compound, symmetry, case, theory, atomic volume [Å3/atom], experimental value
ZrSi3O8, Immm, -, rigid-ion Morse (force field), 9.5, -
NbWMoSi6, Fmm2, (001) in-plane biaxial strain of +1.2%, GGA-PBEsol, 14.0, -
ω-WB2, -, at a pressure of 8 GPa, PET-OMat-S (machine-learned potential), 9.0, WB2 (P63/mmc) at ambient pressure: volume = 8.91 Å³/atom (diffraction)
L10 NiFe, P4/mmm, -, GGA-PBE, 11.5, volume = 11.49 Å³/atom (diffraction)
BiSbSe3, C2, -, PET-OMAD-S (machine-learned potential), 27.0, -
ordered NiGe0.5Si0.5, Pmn21, -, GGA-PBEsol, 12.5, -
Ga3PAs2, P3m1, (0001) in-plane biaxial strain of +1.5%, PET-MAD-S 1.6 (machine-learned potential), 22.4, -
Ti4NbN5, C2/m, (010) in-plane biaxial strain of +1%, GFN1-xTB (tight binding), 8.7, -
Cd4Pb2S5Te, P3m1, -, revPBE, 31.0, -
rhombohedral LaCrO3, -, -, PET-OMat-S (machine-learned potential), 12.2, volume = 11.79 Å³/atom (diffraction)
delafossite CuInO2, R-3m, -, SevenNet-l3i5 (machine-learned potential), 14.2, volume = 13.60 Å³/atom (diffraction)
InBPSb, R3m, -, r²SCAN, 21.9, -
α-Cr2O3, -, (10-10) in-plane biaxial strain of -2%, MACE-MPA-0 (machine-learned potential), 10.0, unstrained Cr2O3 (R-3c): volume = 9.64 Å³/atom (diffraction)
ZnGa2PbO6, P-6m2, -, SevenNet-l3i5 (machine-learned potential), 12.4, -
Na2Zn3GeAs4, C222, -, GGA-PBE, 22.8, -
TiMoSSe3, P3m1, -, DFT-LDA, 19.4, -